First-principles data

We ran r2SCAN on NiPtAg2O4 [P2/m] (-3% uniaxial strain along [010]) and found that its volume is 12.6 Å³/atom. We ran SevenNet-0+D3(BJ) (machine-learned potential) on YScO<sub>3</sub> (yttrium scandate) [No. 74] (at 10 gigapascals) and found that its volume is 11.9 Å³/atom. We ran r2SCAN-L on LaBiO<sub>2</sub>I<sub>2</sub> [No. 99] and found that its volume is 26.3 Å³/atom. We ran r2SCAN on ordered Cd<sub>0.25</sub>Zn<sub>0.25</sub>Hg<sub>0.5</sub>S<sub>0.25</sub>Te<sub>0.75</sub> [No. 38] (under biaxial strain of -2.4% in the (001) plane) and found that its volume is 30.5 Å³/atom. We ran r2SCAN on ordered BaZn<sub>2</sub>AlSi<sub>0.5</sub>Ge<sub>0.5</sub> [No. 38] and found that its volume is 21.7 Å³/atom. We ran vdW-DF on KNaS [No. 129] and found that its volume is 27.5 Å³/atom. As measured, Cu2ZnGeSe4 (I-42m) has a volume of 21.73 Å³/atom (diffraction). We ran PBEsol on Cu2ZnGeSe4 [I-4] and found that its volume is 21.4 Å³/atom. We ran MACE-MPA-0 (machine-learned potential) on Sr<sub>3</sub>BeN<sub>2</sub>O [No. 123] and found that its volume is 17.3 Å³/atom. We ran PET-OMat-S (machine-learned potential) on CuNiZn<sub>2</sub> [No. 123] and found that its volume is 12.4 Å³/atom. When MoF<sub>2</sub>Cl<sub>2</sub> [No. 13] (at 4.5 gigapascals) is calculated with rVV10, the volume is 17.4 Å³/atom. We ran r2SCAN on TiTaMo<sub>2</sub> [No. 216] and found that its volume is 16.3 Å³/atom. When L12 PtNi<sub>3</sub> (under biaxial strain of +2% in the (110) plane) is calculated with PBEsol, the volume is 12.0 Å³/atom. When ordered ZnS<sub>0.8</sub>Te<sub>0.2</sub> [No. 156] (under uniaxial strain of -1% in the [1-100] direction) is calculated with r2SCAN, the volume is 21.2 Å³/atom. We ran PBEsol on Ag<sub>2</sub>CdGeTe<sub>4</sub> [No. 82] and found that its volume is 31.2 Å³/atom. We ran MACE-MPA-0 (machine-learned potential) on ordered Mg<sub>0.5</sub>Zn<sub>0.5</sub>O [No. 156] (under uniaxial strain of +1.5% in the [0001] direction) and found that its volume is 12.3 Å³/atom. When SiSeS [No. 24] is calculated with r2SCAN, the volume is 24.4 Å³/atom. We ran vdW-DF-C09 on ScGaAlN3 [P3m1] (+1.5% biaxial strain in the (0001) plane) and found that its volume is 10.0 Å³/atom. We ran AM05 on BaIn<sub>2</sub>AgZn [No. 107] and found that its volume is 25.3 Å³/atom. We ran r2SCAN+rVV10 on CoNiW<sub>2</sub>P<sub>4</sub> [No. 164] and found that its volume is 13.1 Å³/atom. When ordered AgGaS<sub>0.5</sub>Se<sub>1.5</sub> [No. 5] (under biaxial strain of +0.8% in the (001) plane) is calculated with HSE06, the volume is 24.4 Å³/atom. We ran B3LYP on CN [No. 58] (under uniaxial strain of -1% in the [010] direction) and found that its volume is 6.2 Å³/atom. When Ge6SSeTe4 [P3m1] (-3% biaxial strain in the (0001) plane) is calculated with r2SCAN+rVV10, the volume is 24.9 Å³/atom. Experiment gives unstrained TiSi2 (Fddd) a volume of 14.14 Å³/atom (diffraction). We ran PBEsol on C54 titanium disilicide (under biaxial strain of +2% in the (010) plane) and found that its volume is 14.3 Å³/atom. Experimentally, AgGaSe2 (I-42d) has a volume of 24.26 Å³/atom (diffraction). When AgGaSe<sub>2</sub> (silver gallium selenide) [No. 115] is calculated with r2SCAN, the volume is 24.8 Å³/atom.